First-principles data

triclinic ordered SiTe0.5S0.5 [P1, triclinic], temperature: 300 by derived from AMSET without the carriers' screening of phonons (r2SCAN's bands fitted to HSE06's, with spin-orbit coupling), and from the phonons' Boltzmann equation (r2SCAN+rVV10) => peak p-type ZT at 900 K with the lattice thermal conductivity scaled from 300 K 0.85
hexagonal Ge4Mo3N9 [P-6m2, hexagonal] by r2SCAN, for the best-conducting or the mean polarisation => photon energy at which the imaginary part of the interband dielectric function reaches 1 (highest-conductivity polarization or polarization average) 1.03 eV, lowest plasmon energy for the most conductive or the average polarisation 0.75 eV
cassiterite (stannic oxide), temperature: 300 by HSE06 hybrid DFT => κL,c (300 K, BTE, HSE06) 61.30 W/mK [experiment: thermal conductivity 98 W/(m K) (along c, 300 K)]
orthorhombic Ag3TaSe2S2(010) surface [Pmn21, orthorhombic] by r2SCAN+rVV10 => ionisation energy 6.1 eV
hexagonal ScAlO3 (scandium orthoaluminate) [P63/mmc, hexagonal] by r2SCAN meta-GGA => shear elastic modulus 112 GPa, Young's modulus (Y) 285 GPa [experiment: ScAlO3 (perovskite, Pnma): shear modulus 140 GPa (isotropic aggregate value)]
orthorhombic ZnInAlO4 [Cmcm, orthorhombic] by r2SCAN meta-GGA => bulk modulus B0 176 GPa
MgCd7Te16 [R-3] by r2SCAN+rVV10 => formation energy per atom -0.4 eV/atom
rhombohedral ordered Ga0.5Al0.5F3 [R32, rhombohedral] by Boltzmann equation in the hybrid HSE06 => off-diagonal share of the lattice thermal conductivity at room temperature in an HSE06 BTE calculation 10.60 %, lattice thermal conductivity anisotropy ratio κ_max/κ_min at room temperature (BTE, HSE06) 1.18, smallest eigenvalue of κ_lat (HSE06, phonon BTE, T = 300 K) 6.11 W/mK, HSE06-BTE average phonon linewidth normalized by frequency at room temperature 1.76 %, average lattice thermal conductivity at room temperature (HSE06) 6.5 W/mK
Hf3TaN2 [P-3m1] by r2SCAN meta-GGA => net magnetization 0.0 Bohr magnetons per atom
orthorhombic TaIrSi [Pnma, orthorhombic] by Meep, on r2SCAN => photomask dense-line image contrast 96.6 %, mask ΔBF between two pitches 5.1 nm
trigonal CrFe3Si2 [P-3m1, trigonal] by r2SCAN meta-GGA => maximum local magnetic moment 2.00 Bohr magnetons, magnetic polarization J 0.00 T, energetic preference for ferromagnetism over the lowest-lying alternative ordering -46 meV per magnetic atom
rhombohedral LaIn(BO3)2 [R-3, rhombohedral] by r2SCAN meta-GGA => bulk modulus B0 145 GPa